Simulation summary

PET-OMAD-S (machine-learned potential) gives Nb3Se [Pm-3n, #223] a bulk modulus of 160 GPa.
PET-MAD-S 1.6+D3(BJ) (machine-learned potential) gives Ca4N2HCl [R-3m, #166] a volume of 17 Å³/atom.
HSE06 predicts that antiperovskite Mn4N (pressurized to 12 GPa) (remark: without LO-TO splitting) has a top optical phonon of 659 cm-1.
HSE06 gives t-HfO2 (under biaxial strain of -2.4% in the (100) plane) a volume of 11 Å³/atom. Experimentally, unstrained HfO2 (P21/c) has a volume of 11.53 Å³/atom (diffraction).
AM05 gives HfTiSi [P4/nmm] an energy of formation of -0.8 eV/atom.
rVV10 predicts that O [P42/mnm, #136] (pressurized to 1.5 GPa) has a largest spin moment on one atom of 0.811 μB.
r²SCAN gives FeSi [Pm-3m] (+3% biaxial strain in the (001) plane) (remark: doubtful) a mean Fermi velocity of 1.602 10⁵ m/s.
r²SCAN predicts that HfSn2SiO8 [Cmmm, #65] has a density of 7.172 g/cm³, a mean distance to the nearest neighbour of 1.914 Å, a lattice constant a of 6.521 Å, a lattice constant b of 6.581 Å, a lattice constant c of 6.172 Å and a mean distance from the Hf site to its 6 nearest neighbours of 2.078 Å.
SCAN predicts that CaPtSiGe2 [I4mm] (+2.4% biaxial strain in the (110) plane) has a density of states within about 0.2 eV of the Fermi level of 0.295 states/eV per atom, an energy relative to the unstrained cell of 9.349 meV/atom and a mean in-plane stress, positive in tension of 3.454 GPa.
LDA predicts that MgCN2 [P63/mmc] (+4.5% shear strain between [1-100] and [0001]) has a mean electronic relative permittivity of 3.374 and a long-wavelength refractive index (mean over directions) of 1.837.
HISS gives ordered In0.5Ga0.5Se [P21/m, #11] a volume of 32 Å³/atom.
r²SCAN gives Al5P4As [I-4] (at 2 GPa) a change in volume of -2.150 %.
PBEsol predicts that ZrHfCo2Mn2Si4 [C222, #21] has a transverse speed of sound in a polycrystal of 3.380 km/s and an elastic Debye temperature of 472.9 K.
r²SCAN predicts that LuSbO4 [C2/c] has a mean electron mass of 0.36 m_e.
PBEsol predicts that NiCo2Mo3 [P-6m2, #187] has a volume of 13 Å³/atom.
PBEsol predicts that Al6PSb5 [P3m1, #156] has a shear modulus (Hill average) of 29.62 GPa, a Young's modulus (Hill average) of 75.74 GPa, an elastic constant C11 of 99.63 GPa, an elastic constant C12 of 38.81 GPa, an elastic constant C13 of 29.35 GPa and an elastic constant C33 of 118.8 GPa.